Experimentally, PbCsBr3 (Pnma) has a volume of 39.83 Å³/atom (diffraction). r2SCAN+rVV10 gives tetragonal PbCsBr3 a volume per atom of 39.5 Å³ per atom.

DFT (PBEsol) predicts that Sr2Ru2Rh3B4 (Fmmm) has a volume per atom of 14.1 Å³ per atom.

DFT (r2SCAN) predicts that rhombohedral NbNaTeS (R3m) has a volume per atom of 21.4 Å³ per atom.

DFT (r2SCAN) predicts that hexagonal HgHf3B4 (P-6m2) has a volume per atom of 12.8 Å³ per atom.